DFT results

crystal	symmetry	measured	method	remark	result
Cl4O3	P-1	-	r2SCAN+D4	-	density 2.12 g/cm³; energy relative to competing phases 168 meV per atom
YMn₃NiB	P6/mmm	-	r²SCAN	-	formation enthalpy -0.23 eV per atom
LaMgCo4	P63mc	-	r²SCAN	-	largest atomic magnetic moment 1.74 μB; μ0M 0.71 T; abs(P(EF)) 57 %; energy change from FM to the most stable non-FM ordering 22.6 meV per magnetic atom
MgRuH8	I-4	-	r2SCAN+rVV10	-	volume per atom 7.9 Å³/atom
BeB₂O₄	Iba2	-	r2SCAN+rVV10	-	magnetic moment 0.00 μ_B/atom
GdBrCl	P6₃mc	-	r2SCAN+rVV10	-	density 5.41 g/cm³; energy relative to competing phases 4 meV per atom; atomisation energy per atom 4.56 eV per atom
Ca₃CoTc₄O₁₂	Pm	-	r2SCAN+U	-	formation enthalpy -2.26 eV per atom
NaNbO3	I-42d	NaNbO3 (Pbcm): volume 11.89 Å³/atom (diffraction)	r²SCAN	-	volume per atom 14.2 Å³/atom
TiSnF₈	Pmn2₁	-	r2SCAN+rVV10	-	volume per atom 12.8 Å³/atom
Ce3U2O10	R-3m	-	r2SCAN+U	the magnetic order is undecided	magnetic moment 0.27 μ_B/atom
SrCaFe₂O₅	C2	-	r2SCAN+U	-	formation enthalpy -2.43 eV per atom
1T-hafnium diselenide	-	-	r²SCAN	-	magnetic moment 0.00 μ_B/atom